First-principles data

At the DFT-PBEsol level, hexagonal tungsten trioxide (P6/mmm) (at a pressure of 20 GPa) shows an a-axis lattice constant of 7.127 Å, a c of 3.703 Å, a crystallographic density Dx of 7.090 g cm⁻³, a mean nearest-neighbour (NN) spacing of 1.853 Å, a shortest O nearest-neighbour distance of 1.852 Å and a maximum distance from O to its first-shell neighbors of 1.855 Å. In experiments on WO3 (P6/mmm) at ambient pressure, a = 7.298, c = 3.899 Å (powder, diffraction). In experiments on WO3 (monoclinic, P21/c) at ambient pressure, the density is 7.2 g/cm³.